First-principles data

Pt₃Ta₅Si₈ in Pm, +0.75% biaxial strain in the (001) plane | r²SCAN | computed band gap Eg 0.00 eV
GeCr₂SiTe₆ in R3, +2.25% shear strain between [1-100] and [11-20] | PBEsol0 | computed band gap Eg 1.47 eV
Al3As2Sb in P3m1, on the lattice of Ga3As2Sb | PBE0 | computed band gap Eg 1.96 eV
NiHfGe₂ in Pmc2₁, +0.5% biaxial strain in the (001) plane | PBE | computed band gap Eg 0.00 eV
zinc-blende lead(II) telluride in F4̄3m | GW (G0W0@PBE) | computed band gap Eg 0.74 eV [measured: PbTe (Fm-3m): band gap = 0.29 eV (bulk)]
AlGaO₃ in R3c | AM05 | computed band gap Eg 3.96 eV [measured: AlGaO3 (alloy, R-3c): band gap = 6.45 eV (film, XPS energy-loss onset)]
SnZrS₄, 2D slab, +0.5% biaxial strain in its plane | LDA | computed band gap Eg 0.17 eV
AlGaAsSb in R3m | HSE06@PBE | computed band gap Eg 0.82 eV
Zn3Sc2O6 in R3m, on the lattice of Zn3In2O6 | PBE | computed band gap Eg 2.10 eV
Mo₃WS₆Se₂ in Cm, at 6 GPa | PBE0@PBE | computed band gap Eg 1.62 eV
InN in F-43m, -3% biaxial strain in the (001) plane | PBEsol | computed band gap Eg 0.00 eV [measured: unstrained InN (zincblende, F-43m): band gap = 0.61 eV (direct)]
Co₄CrTi in F4̄3m, -0.75% biaxial strain in the (001) plane | PBEsol | computed band gap Eg 0.00 eV